{"compound": "SiTe2", "space_group": "I-42d, No. 122", "method": "LC-ωPBE", "calculated minimum vertical band gap [eV]": 6.590}
{"compound": "cesium calcium tantalum oxide CsCa2TaO5", "space_group": "Immm, No. 71", "system": "on the lattice of RbCa2TaO5", "method": "CAM-B3LYP", "calculated minimum vertical band gap [eV]": 8.114}
{"compound": "Ca3BeN2O", "space_group": "P4/mmm, No. 123", "system": "on the lattice of Sr3BeN2O", "method": "mTASK", "calculated minimum vertical band gap [eV]": 2.668}
{"compound": "Sn2SiS2Se4", "space_group": "P3m1, No. 156", "method": "MS2", "calculated minimum vertical band gap [eV]": 0.996}
{"compound": "Mg2Si", "space_group": "Fm-3m", "system": "+2% biaxial strain in the (111) plane", "lab value": "unstrained Mg2Si (fluorite, Fm-3m): smallest direct gap = 2.1 eV (Γ15 to Γ1 transition, from optical spectra)", "method": "DFT-HSE06", "calculated minimum vertical band gap [eV]": 2.262}
{"compound": "indium gallium telluride InGaTe3", "space_group": "Cmc21, No. 36", "system": "+3% uniaxial strain along [100]", "method": "Hartree-Fock", "calculated minimum vertical band gap [eV]": 6.114}
{"compound": "magnesium molybdenum selenide MgMoSe4", "space_group": "C2/c, No. 15", "system": "+1.5% biaxial strain in the (010) plane", "method": "HSE03", "calculated minimum vertical band gap [eV]": 0.459}
{"compound": "strontium magnesium sulfide SrMg3S4", "space_group": "P4/mmm, No. 123", "method": "AK13", "calculated minimum vertical band gap [eV]": 4.142}
{"compound": "ordered In0.125Sc0.125Al0.75N", "space_group": "P3m1, No. 156", "method": "DFT-HSE06", "calculated minimum vertical band gap [eV]": 2.626}
{"compound": "SiGe", "space_group": "Imm2", "system": "-0.8% biaxial strain in the (001) plane", "method": "DFT-HSE06", "calculated minimum vertical band gap [eV]": 1.006, "E(ε) − E(0) [meV/atom]": 1.677, "mean in-plane stress (negative in compression) [GPa]": -1.357}
{"compound": "ordered Mg0.4Cd0.6Se0.2Te0.8", "space_group": "R3m, No. 160", "system": "+2.4% biaxial strain in the (10-10) plane", "method": "BLYP", "calculated minimum vertical band gap [eV]": 0.431}
{"compound": "indium gallium zinc oxide InGaZnO4", "space_group": "R3m, No. 160", "system": "+1% biaxial strain in the (10-10) plane", "lab value": "unstrained InGaZnO4 (R-3m): band gap = 3.27 eV (powder, optical gap)", "method": "HSEsol", "calculated minimum vertical band gap [eV]": 2.743}
{"compound": "MgGa2Se2Te2", "space_group": "C2", "method": "DFT-HSE06", "calculated minimum vertical band gap [eV]": 2.366}
{"compound": "cesium palladium selenide Cs2PdSe2", "space_group": "Immm, No. 71", "method": "MS1", "calculated minimum vertical band gap [eV]": 1.714}
{"compound": "KTlAg4Nb2S8", "space_group": "Pm, No. 6", "method": "DFT-HSE06", "calculated minimum vertical band gap [eV]": 2.756}
{"compound": "cinnabar (HgS)", "space_group": "P3221", "system": "+1.6% biaxial strain in the (11-20) plane", "lab value": "unstrained HgS (P3121): band gap = 2.1 eV (red form)", "method": "PBEsol+D3", "calculated minimum vertical band gap [eV]": 0.618}